Formula  Symmetry  System  Theory  Remark  Average volume per atom [A^3/atom]  measured
NiSe  Fm-3m, No. 225  -  PBEsol  -  15  NiSe (P63/mmc): volume 15.55 Å³/atom (diffraction)
ZrWN2  P-6, No. 174  -  SevenNet-l3i5 (machine-learned potential)  -  12  -
NaSb  P4/mmm, No. 123  -  PBEsol  -  26  NaSb (P21/c): volume 29.80 Å³/atom (diffraction)
3R-MoSSe  R3m, No. 160  ε_biax = -1% in the (0001) plane  PBE+D3(BJ)  -  18  -
Sn2SiC2  R3m  -  LDA  -  16  -
Pb2GaTaN4  P4mm, No. 99  3 GPa  PBEsol  -  14  -
SnGe2C3  Cm, No. 8  -  PBEsol  -  13  -
ZnInGaTe4  C2  -  WC  -  31  -
ordered Nb0.5Ta0.5W  Cmm2, No. 35  -  PBEsol  -  17  -
PbFCl-type CaFCl  -  -  r2SCAN  -  17  volume 17.23 Å³/atom (diffraction)
MnFePtNi  Pmmm  -3% uniaxial strain along [001]  PBEsol  -  12  -
ordered In0.4Ga0.6P  C2, No. 5  -  SevenNet-l3i5 (machine-learned potential)  -  23  -
2H-SiC  -  ε_biax = +1.6% in the (10-10) plane  PBEsol  -  11  unstrained SiC (P63mc): volume 10.34 Å³/atom (diffraction)
Co3NiTi4  Im-3m, No. 229  -  PBE  -  13  -
AuAg2PdIn  R3m, No. 160  -  MACE-MPA-0 (machine-learned potential)  -  19  -
Fe6CoPt  P4/mmm, No. 123  ε_biax = +1% in the (001) plane  EAM (force field)  -  12  -
NbMoN2  P3m1, No. 156  8 GPa  PBE  -  12  -
Sc2InAl3Mg3O12  Cm, No. 8  ε_biax = +0.5% in the (001) plane  PET-OMat-S (machine-learned potential)  -  11  -
ordered GeS0.125Te0.875  Pmmm, No. 47  -  optB88-vdW  -  27  -
Ti2InCN2  Cm, No. 8  +1% axial strain in the [100] direction  PBE  -  11  -
Ga2Te3  Cc, No. 9  -  PET-MAD-S 1.6 (machine-learned potential)  -  32  -
SrCo2CO  Fmmm, No. 69  -  PET-OMat-S (machine-learned potential)  doubtful: it relaxed to a cell whose proportions differ from the given one's by over 8%  16  -
TiSn3S7Te  R3m, No. 160  ε_biax = +0.75% in the (0001) plane  PET-MAD-S 1.6 (machine-learned potential)  -  24  -
Na3CuI4  R-3m, No. 166  -  PBE+D3(BJ)  -  30  -